Calculated properties

We ran LAK on In3 N1 P1 Sb1 in P3m1, #156 and found that its atomic volume is 26.1 Å3/atom.
We ran DFT (PBEsol) on magnesium monoxide (+2.4% (001) biaxial strain) and found that its atomic volume is 9.7 Å3/atom. Experimentally, unstrained MgO (Fm-3m) has a volume of 9.34 Å³/atom (296 K, diffraction).